First-principles data

Formula & Symmetry & Case & expt. & Method & Result \\
\hline
orthorhombic Zn2Si5O12 & P212121, #19 & - & - & r2SCAN & bulk modulus B 38 GPa \\
orthorhombic Ni2Co & Cmcm, #63 & - & - & PBEsol & average current spin polarisation with electron–phonon scattering alone 92 %; largest phonon-limited transport spin polarisation along any direction 96 %; abs(mean current spin polarization), e–ph scattering only 92 %; intrinsic (phonon-limited) resistivity along the easy transport direction at 300 K 2.15 micro-ohm cm \\
tetragonal Ga2HgSiSb4 & I-42m, #121 & (1 0 1) surface & - & r2SCAN & E_surf 0.6 J/m² \\
La2O2Te & P-3m1 & - & La2O2Te (I4/mmm): volume = 22.13 Å³/atom (diffraction) & r2SCAN & average volume per atom 23 Å3/atom \\
trigonal NbZr2 & P-3m1, #164 & (01-11) surface & - & r2SCAN & E_surf 1.6 J/m² \\
monoclinic NbTa4Ti3Gd4Ca3NaO28 & P2/m, #10 & - & - & r2SCAN & elastic shear modulus 105 GPa; Young's modulus of elasticity 262 GPa \\
monoclinic Sn3Co4YSb9 & Cm, #8 & - & - & r2SCAN+rVV10 & ΔEf -0.2 eV/atom \\
monoclinic rubidium disilicate & C2/c, #15 & - & - & r2SCAN & average volume per atom 17 Å3/atom \\
hexagonal TiLaSbO6 & P6322, #182 & - & - & r2SCAN+U, quasi-harmonic to first order & mean linear thermal expansivity α (r2SCAN+U, T = 300 K) 4.5 ×10⁻⁶ K⁻¹; average linear CTE (300–1000 K, r2SCAN+U) 5.7 ×10⁻⁶ K⁻¹; average Grüneisen parameter at 300 K (r2SCAN+U) 0.83; thermal pressure coefficient (∂P/∂T)_V at 300 K (r2SCAN+U) 1.89 MPa/K \\
SrCaTe2 & R-3m & - & - & r2SCAN & calculated Eg (direct) 2.96 eV \\
monoclinic hexavanadium tridecaoxide & C2/m, #12 & - & density = 3.9 g/cm³ (monoclinic) & r2SCAN+U & mass density 3.92 g/cm^3; energy above the lowest-energy combination of other phases -3 meV per atom; density of states at the Fermi energy 0.10 per eV per atom \\
hexagonal lanthanum monotelluride & P63/mmc, #194 & - & - & r2SCAN+rVV10 & magnetization M 0.0 μB per atom \\
2H-barium nickel trioxide & - & - & - & r2SCAN+U+rVV10 & calculated bandgap energy 1.9 eV \\
rhombohedral Mo2TiC2 & R-3m, #166 & - & - & linear response in LDA & highest Stoner factor 0.42 \\
monoclinic Ga4Zn9Te11 & Pm, #6 & - & - & r2SCAN & magnetization M 0.0 μB per atom \\
orthorhombic Ru2YHoB4 & Amm2, #38 & - & - & r2SCAN & superconducting gap variation over the Fermi surface (r2SCAN) 63 %; clean-limit coherence length (r2SCAN) 15 nm; clean-limit London penetration depth (r2SCAN) 180 nm; r2SCAN product λ⟨ω²⟩ of EPC constant and mean square phonon frequency 1048 meV²; ω_log (r2SCAN) 22.3 meV; μ₀H_c(0 K) 92 mT \\